Computed values

According to HSE06, a Ga$_{2}$ZnAu$_{2}$La(10$\bar{1}$0) slab [P$\bar{3}$m1, No. 164] (11.4 Å film) has a calculated E$_{g}$ of 0.00 eV.

At the rev-vdW-DF2 level, the (11-20) surface of PbHfO3 [R-3] (8.5 Å film) (remark: doubtful: it includes the strain energy of another functional's geometry) shows a surface energy of 0.95 J/m².

At the BEEF-vdW level, an IrK$_{2}$O$_{4}$(001) slab [C2/m, No. 12] (5.8 Å film) shows a net magnetic moment μ of 0.14 μ_B/atom.

According to r2SCAN, the (100) surface of CoCu5Al [I4mm] (3.9 Å film) has a net magnetic moment μ of 0.30 μ_B/atom.

At the optB88-vdW level, a neutral N interstitial in Ta5V5Si6 [Amm2] (32-atom cell, from the pure elements) (remark: doubtful: it includes the strain energy of another functional's geometry) shows an energy of formation of -3.94 eV.

At the r²SCAN+D3(BJ) level, PdAg$_{3}$Pt$_{8}$Ge$_{4}$ [Cm, No. 8] shows a V/N of 15.5 A^3/atom.

According to PBEsol, NbTiGe [P4/nmm, No. 129] has a DOS within ~0.2 eV of E$_{F}$ of 0.629 states/eV per atom, a modulus of rigidity (Hill average) of 75.76 GPa, a Young's modulus E in the Hill approximation of 197.9 GPa, a second-order elastic constant C$_{11}$ of 230.0 GPa, a second-order elastic constant C$_{12}$ of 169.3 GPa and a second-order elastic constant C$_{13}$ of 99.93 GPa.

At the SevenNet-0 (machine-learned potential) level, Se replacing Br in NiCs$_{2}$BrCl$_{5}$ [I4mm, No. 107] (1 in 4) shows a substitution energy of 1.04 eV.

According to LDA, a neutral missing Hf atom (6-fold site) in Hf$_{4}$C$_{3}$Ge [P6$_{3}$/mmc, No. 194] (48-atom cell) has a DOS within ~0.4 eV of E$_{F}$ of 0.221 states/eV per atom.

According to HSE06, a thin film exposing the (11$\bar{2}$0) face of Mo$_{2}$TaC (about 8 Å thick (on the ordered crystal's own axes), with W for the outermost Mo) has a calculated E$_{g}$ of 0.00 eV.

According to PET-OMAD-S (machine-learned potential), a neutral missing Zr atom (site 1 of 2) in Zr$_{2}$Hf$_{3}$N$_{5}$ [Cm, No. 8] (30-atom cell, from the pure elements) has an energy of formation of 3.45 eV.

According to r2SCAN, a thin film exposing the (110) face of CuAu$_{3}$Hf$_{2}$ (about 7 Å thick, with Hg for the outermost Au) (remark: doubtful: the run may have ended in a false, metastable or unconverged electronic or spin state) has a net magnetic moment μ of 0.16 μ_B/atom.

According to r2SCAN, a NiCo$_{2}$TiSi$_{2}$(010) slab [P2$_{1}$/m, No. 11] (5.4 Å film) has a surface energy of 2.57 J/m².

At the HSE06 level, Mg replacing Sc (15-fold site) in Sc$_{5}$Si$_{3}$ [P6$_{3}$/mcm, No. 193] (1 in 20) shows a substitution energy of 1.22 eV.

At the PET-MAD-S 1.6 (machine-learned potential) level, W substituting for Nb (next to 4 Mo and 4 Rh) in Nb4Mo3Rh [Pmmm] (1 in 16) shows a substitution energy of 0.63 eV.

According to LDA, NiCoSi [Pnma, No. 62] has a DOS within ~0.4 eV of E$_{F}$ of 0.785 states/eV per atom.

According to HSE06, Y replacing La (18-fold site) in Co$_{4}$LaB [P6/mmm, No. 191] (1 in 6) (remark: doubtful: the cell isn't fully relaxed) has a substitution energy of -2.70 eV.

At the r2SCAN level, a Fe$_{2}$NbTi$_{3}$(110) slab [P4/mmm, No. 123] (6.2 Å film) shows a work function φ of 4.24 eV.

According to rev-vdW-DF2, Ga$_{3}$In$_{2}$As$_{2}$Sb$_{3}$ [Imm2, No. 44] has a calculated E$_{g}$ of 0.00 eV.

At the r²SCAN+rVV10 level, Ti replacing Bi in Al$_{2}$BiLaO$_{6}$ [R3, No. 146] (1 in 4) (remark: doubtful: the run may have ended in a false, metastable or unconverged electronic or spin state) shows a substitution energy of -2.64 eV.

According to HSE06, a neutral missing Sc atom in Zn$_{2}$Sc [P6$_{3}$/mmc, No. 194] (36-atom cell, Zn-rich) (remark: doubtful: it includes the strain energy of another functional's geometry) has an energy of formation of 0.60 eV.

At the HSE06 level, Mg replacing Fe in FeSr$_{2}$O$_{3}$F [I4mm, No. 107] (1 in 4) shows a calculated largest energy gap near the Fermi level of 2.374 eV, a calculated gap between the highest occupied and lowest unoccupied levels of 0.000 eV, a total magnetic moment per cell of 4 μB and a highest spin moment of any atom of 4.047 μB.

According to r²SCAN+SOC, a VNbTa$_{3}$(100) slab [C2/m, No. 12] (6.6 Å film) (remark: doubtful: it includes the strain energy of another functional's geometry) has a surface energy of 2.78 J/m².

In experiments on Sr2SiS4 (P21/m), the optical gap is 4.35 eV (roughly, the onset of absorption, at an unstated temperature, by diffuse reflectance, on a powder). At the DD-r²SCANH level, Sr$_{2}$SiS$_{4}$ [P2$_{1}$/m, No. 11] shows a calculated largest energy gap near the Fermi level of 4.811 eV and a calculated gap between the highest occupied and lowest unoccupied levels of 4.811 eV.

According to HSE06, a Cu$_{2}$PdSc$_{4}$Mg(11$\bar{2}$0) slab [R$\bar{3}$m, No. 166] (7.0 Å film) (remark: doubtful: it includes the strain energy of another functional's geometry) has a surface energy of 1.26 J/m².

According to vdW-DF-cx, MoReV$_{2}$S$_{8}$ [Pmm2, No. 25] has a DOS within ~0.4 eV of E$_{F}$ of 0.305 states/eV per atom.

According to PBEsol, a thin film exposing the (100) face of Pd$_{2}$PtCo$_{3}$ (about 11 Å thick (on the ordered crystal's own axes), with Cu for the outermost Pd) has a net magnetic moment μ of 1.02 μ_B/atom.

According to r2SCAN, a neutral Ga-on-Ba antisite in Ga$_{3}$Pt$_{4}$Ba$_{2}$Sb [C222, No. 21] (30-atom cell, from the pure elements) has an energy of formation of 3.41 eV.

Experimentally, undoped CuSiO3 (dehydrated dioptase, R-3) has a band gap of 3.52 eV (powder, 300 K, UV-VIS reflectance). According to B1WC, Co replacing Cu in CuSiO$_{3}$ [P2$_{1}$/m, No. 11] (1 in 6) (remark: not the ground state) has a calculated largest energy gap near the Fermi level of 2.551 eV, a calculated gap between the highest occupied and lowest unoccupied levels of 2.551 eV, a total magnetic moment per cell of 8 μB and a highest spin moment of any atom of 2.678 μB.

According to r²SCAN+D4, ZnCu$_{3}$Te$_{4}$ [P$\bar{4}$3m, No. 215] has a DOS within ~0.4 eV of E$_{F}$ of 0.560 states/eV per atom.

At the PBEsol level, a neutral missing P atom in Ni$_{2}$La$_{2}$SbP [P$\bar{6}$m2, No. 187] (24-atom cell, from the pure elements) shows an energy of formation of 4.03 eV.

According to DD-RSH-CAM, Ti replacing Lu (site 3 of 4) in Lu$_{4}$Sr$_{3}$O$_{9}$ [R3, No. 146] (1 in 8) has a calculated gap between the highest occupied and lowest unoccupied levels of 4.370 eV, a total magnetic moment per cell of 1 μB and a highest spin moment of any atom of 0.792 μB.